DFT results

formula & space group & case & functional & remark & result & measured \\
\hline
Mn$_3$CuAl$_4$ & P4/mmm & Cd at the Mn position (Cd$_\text{Mn}$) (site 2 of 2), sublattice concentration 1/12 & DFT (PBEsol) & - & lattice constant a 2.772 Å; lattice constant c 13.57 Å; mean distance from the doped site to its 12 nearest neighbours 2.733 Å; change in volume per atom 2.257 % & - \\
Zn$_2$SiO$_4$-V & - & Se at the Si position (Se$_\text{Si}$), sublattice concentration 1/4 & DFT (PBEsol) & - & lattice constant a 5.735 Å; lattice constant b 12.13 Å; lattice constant c 8.281 Å; mean distance from the doped site to its 4 nearest neighbours 1.906 Å; change in volume per atom 3.521 % & - \\
MnFe$_4$Al$_3$ & P4/mmm & - & DFT (PBEsol) & - & lattice constant a 2.805 Å; lattice constant c 11.39 Å; density 6.658 g/cm³; mean distance to the nearest neighbour 2.423 Å; shortest distance between two atoms 2.388 Å & - \\
MgBe$_2$Se$_3$ & Cc & S at the Se position (S$_\text{Se}$) (next to 3 Be and 1 Mg), 2.78% S-doped & hybrid DFT (HSE06) & doubtful: the cell may not be fully relaxed & lattice constant a 6.594 Å; lattice constant b 11.55 Å; lattice constant c 6.540 Å; change in volume per atom -0.641 % & - \\
3R-InSe & - & Al at the Se position (Al$_\text{Se}$) (site 2 of 2), sublattice concentration 1/14 & r2SCAN+D3(BJ) & - & lattice constant a 4.039 Å; lattice constant c 24.38 Å; mean distance from the doped site to its 3 nearest neighbours 2.830 Å; change in volume per atom -3.176 % & - \\
Mg$_4$La$_2$PdAu & Amm2 & - & DFT (r2SCAN) & - & lattice constant a 8.266 Å; lattice constant b 4.471 Å; lattice constant c 10.51 Å & - \\
LaNi$_4$B & P-31m & Al at the B position (Al$_\text{B}$), sublattice concentration 1/6 & DFT (r2SCAN) & - & lattice constant a 5.087 Å; lattice constant c 7.065 Å; mean distance from the doped site to its 6 nearest neighbours 2.279 Å; change in volume per atom 2.466 % & - \\
thortveitite-type In$_2$Si$_2$O$_7$ & - & Mn at the In position (Mn$_\text{In}$), sublattice concentration 1/6 & hybrid DFT (HSE06) & - & lattice constant a 6.642 Å; lattice constant b 8.544 Å; lattice constant c 4.704 Å; mean distance from the doped site to its 6 nearest neighbours 2.055 Å; change in volume per atom -1.748 % & - \\
TaSi$_2$ & P3$_2$12 & - & DFT (r2SCAN) & - & lattice constant a 4.783 Å; lattice constant c 6.556 Å & - \\
Sr2Rh4GeSb3 & P-4m2 & - & DFT (r2SCAN) & - & lattice constant a 4.451 Å; lattice constant c 10.71 Å & - \\
MgCuP & P63/mmc & Ga substituting for Mg, 5.56% Ga & DFT (r2SCAN) & - & lattice constant a 3.895 Å; lattice constant c 7.126 Å; mean distance from the doped site to its 12 nearest neighbours 2.927 Å; change in volume per atom 0.854 % & - \\
β-Sr$_2$SiO$_4$ & P2$_1$/c & - & hybrid DFT (HSE06) & - & lattice constant a 5.694 Å; lattice constant b 7.086 Å; lattice constant c 11.01 Å & a = 5.661, b = 7.081 Å (298 K, synchrotron powder X-ray diffraction, on the paper's own axes) \\
SrCa$_2$O$_3$ & P-3m1 & Br at the O position (Br$_\text{O}$) (next to 3 Ca and 3 Sr), sublattice concentration 1/12 & DFT (r2SCAN) & - & lattice constant a 3.542 Å; lattice constant c 8.749 Å; mean distance from the doped site to its 6 nearest neighbours 2.743 Å; change in volume per atom 5.694 % & - \\
Au$_2$C$_3$S$_3$ & P-1 & - & DFT (PBEsol) & - & lattice constant a 4.345 Å; lattice constant b 8.365 Å; lattice constant c 8.937 Å; density 6.290 g/cm³; mean distance to the nearest neighbour 1.778 Å; mean distance from S to its nearest neighbour 1.768 Å & - \\
Sr$_4$SSe$_3$ & P2/c & Sb at the Se position (Sb$_\text{Se}$) (site 3 of 3), sublattice concentration 1/12 & DFT (r2SCAN) & - & lattice constant a 7.608 Å; lattice constant b 8.884 Å; lattice constant c 7.685 Å; mean distance from the doped site to its 6 nearest neighbours 3.227 Å; change in volume per atom 1.757 % & - \\
MgZr$_3$Ru$_4$ & C2/m & - & DFT (r2SCAN) & - & lattice constant a 7.915 Å; lattice constant b 4.574 Å; lattice constant c 7.826 Å; density 8.747 g/cm³; mean distance to the nearest neighbour 2.734 Å; mean distance from Ru to its 8 nearest neighbours 2.789 Å & - \\
ScTiRh & P4/nmm & Fe at the Rh position (Fe$_\text{Rh}$), sublattice concentration 1/8 & DFT (r2SCAN) & - & lattice constant a 3.063 Å; lattice constant c 11.25 Å; mean distance from the doped site to its 13 nearest neighbours 2.832 Å; change in volume per atom -0.642 % & - \\
HfWSi$_2$C$_4$ & P3m1 & Al at the Si position (Al$_\text{Si}$) (site 1 of 2), sublattice concentration 1/8 & DFT (r2SCAN) & - & lattice constant a 3.236 Å; lattice constant c 10.94 Å; mean distance from the doped site to its 4 nearest neighbours 2.027 Å; change in volume per atom 1.016 % & - \\
Na$_4$NpO$_5$ & I4/m & Cl at the O position (Cl$_\text{O}$) (6-fold site), sublattice concentration 1/20 & DFT (PBEsol) & - & lattice constant a 7.548 Å; lattice constant c 4.775 Å; mean distance from the doped site to its 6 nearest neighbours 2.590 Å; change in volume per atom 4.625 % & - \\
SrPdTe & P6$_3$/mmc & S at the Te position (S$_\text{Te}$), sublattice concentration 1/18 & DFT (r2SCAN) & - & lattice constant a 4.630 Å; lattice constant c 8.505 Å; mean distance from the doped site to its 3 nearest neighbours 2.479 Å; change in volume per atom -1.010 % & - \\
Sn$_3$O$_4$ & P2$_1$/c & Ga at the Sn position (Ga$_\text{Sn}$) (3-fold site), sublattice concentration 1/12 & r2SCAN+rVV10 & - & lattice constant a 8.040 Å; lattice constant b 4.810 Å; lattice constant c 5.762 Å; mean distance from the doped site to its 3 nearest neighbours 1.895 Å; change in volume per atom -1.726 % & - \\
Co$_3$GaAl$_3$ & R-3m & - & DFT (r2SCAN) & - & lattice constant a 7.960 Å; lattice constant c 4.885 Å; density 6.086 g/cm³; mean distance to the nearest neighbour 2.438 Å; mean distance from Al to its 6 nearest neighbours 2.439 Å & - \\
La$_2$NiCuGe$_4$ & C2 & - & DFT (r2SCAN) & - & lattice constant a 4.349 Å; lattice constant b 17.02 Å; lattice constant c 4.256 Å & - \\
AlICl$_6$ & P2$_1$ & Te at the I position (Te$_\text{I}$), sublattice concentration 1/6 & r2SCAN+D3(BJ) & - & lattice constant a 6.099 Å; lattice constant b 10.91 Å; lattice constant c 7.019 Å; mean distance from the doped site to its 2 nearest neighbours 2.316 Å; change in volume per atom 0.046 % & - \\
Rb$_3$Li$_2$I$_5$ & Immm & Cl at the I position (Cl$_\text{I}$) (4-fold site), sublattice concentration 1/25 & hybrid DFT (HSE06) & - & lattice constant a 4.571 Å; lattice constant b 6.277 Å; lattice constant c 27.13 Å; mean distance from the doped site to its 4 nearest neighbours 2.487 Å; change in volume per atom -0.773 % & - \\
NpAl$_2$ & Fd-3m & - & DFT (PBEsol) & - & lattice constant a 7.656 Å & a = 7.785 Å (cubic Laves phase) \\
Cd$_5$HgSSe$_5$ & R3 & P at the Se position (P$_\text{Se}$) (site 2 of 3), sublattice concentration 1/20 & DFT (r2SCAN) & - & lattice constant a 7.451 Å; lattice constant c 21.11 Å; mean distance from the doped site to its 4 nearest neighbours 2.497 Å; change in volume per atom -0.562 % & - \\
ZrNiZn$_3$ & P-1 & - & DFT (r2SCAN) & - & lattice constant a 4.001 Å; lattice constant b 5.946 Å; lattice constant c 6.443 Å & - \\
O1-NiO$_2$ & P-3m1 & Cu at the Ni position (Cu$_\text{Ni}$), sublattice concentration 1/9 & r2SCAN+D3(BJ) & - & lattice constant a 2.785 Å; mean distance from the doped site to its 6 nearest neighbours 1.911 Å; change in volume per atom -0.549 % & - \\
rhombohedral SbI3 & R-3 & Se substituting for I, 1 in 24 & r2SCAN+D3(BJ) & - & lattice constant a 7.391 Å; lattice constant c 20.77 Å; mean distance from the doped site to its 2 nearest neighbours 2.610 Å; change in volume per atom -1.860 % & - \\
rhombohedral Bi$_2$Te$_3$ & - & - & r2SCAN+D3(BJ) & - & lattice constant a 4.393 Å; lattice constant c 31.39 Å; density 7.605 g/cm³; mean distance to the nearest neighbour 3.100 Å; mean spacing of the layers 10.46 Å & a = 4.38, c = 30.436 Å (rhombohedral tetradymite, 300 K, hexagonal setting, powder XRD), density 7.7 g/cm³ (300 K) \\
Ti$_8$In$_2$C$_3$N$_3$ & P-3m1 & Al at the In position (Al$_\text{In}$), 25% Al-doped & DFT (r2SCAN) & - & lattice constant a 3.063 Å; lattice constant c 23.76 Å; mean distance from the doped site to its 12 nearest neighbours 2.964 Å; change in volume per atom -1.095 % & - \\